cubic ordered Mg0.5Cd0.5Pd (space group Fm-3m, #225)
functional: DFT-LDA
density of states within about 0.2 eV of the Fermi level: 0.404 states/eV per atom
mean Fermi velocity: 7.997 10⁵ m/s

HfS2 (space group P63mc)
functional: r2SCAN+rVV10
remark: without LO-TO splitting
highest zone-center phonon frequency: 335 cm⁻¹
experimental value: HfS2 (P-3m1): highest zone-centre phonon = 336 cm⁻¹ (single crystal, Raman scattering)

beta-lead(IV) oxide, ε_biax = +0.5% in the (110) plane
functional: r2SCAN+SOC
energy relative to the unstrained cell: 0.839 meV/atom
mean in-plane stress, positive in tension: 1.887 GPa

cubic Al2CoRh (space group Fm-3m, #225)
functional: r²SCAN
volume: 12.3 Å³ per atom

Ge2TeSe3 (space group P-3m1)
functional: rVV10
bulk modulus: 54 GPa

tetragonal GaZn2Ag4Mg (space group P4/mmm, #123)
functional: MACE-MPA-0 (machine-learned potential)
remark: doubtful: it relaxed to a cell whose proportions differ from the given one's by over 8%
volume: 16.9 Å³ per atom

cubic GaZnTi6 (space group Pm-3, #200)
functional: SCAN
formation energy: -0.28 eV per atom

rutile ruthenium(IV) oxide, under biaxial strain of -2.25% in the (001) plane, other dimensions fixed
functional: r²SCAN
density of states within about 0.2 eV of the Fermi level: 0.470 states/eV per atom
energy relative to the unstrained cell: 20.71 meV/atom
mean in-plane stress, positive in tension: -14.98 GPa

rhombohedral Al2In2As3Sb (space group R3m, #160), +3% uniaxial deformation along [1-100], cell otherwise fixed
functional: PET-OMat-S (machine-learned potential)
lowest optical phonon at the zone centre (negative if imaginary): 32.27 cm⁻¹

rhombohedral Al2In5P4As3 (space group R3m, #160)
functional: HISS
volume: 24.8 Å³ per atom

monoclinic Ga2InAs2Sb (space group Cm, #8)
functional: GGA-PBEsol
remark: doubtful: it relaxed to a cell whose proportions differ from the given one's by over 8%
volume: 26.3 Å³ per atom

rhombohedral RbTaO3 (rubidium tantalate) (space group R-3, #148)
functional: HSE06+BSE
binding energy of the lowest direct exciton: 1.383 eV
energy of the lowest bright exciton: 4.738 eV
refractive index at 589 nm with excitons: 1.969

TaNb3AsBi3 (space group Pmm2), -2.4% uniaxial strain along [010]
functional: r2SCAN+SOC
density of states within about 0.2 eV of the Fermi level: 0.262 states/eV per atom

hexagonal ScBr2I (space group P63/mmc, #194), keeping the TlBr2I lattice
functional: DFT-LDA
lowest optical phonon at the zone centre (negative if imaginary): -114.2 cm⁻¹

orthorhombic Ge3Pb2C3 (space group Fmm2, #42)
functional: HSE12+SOC
volume: 17.1 Å³ per atom

Ga5AlAs6 (space group C222)
functional: GGA-PBEsol
formation energy: -0.33 eV per atom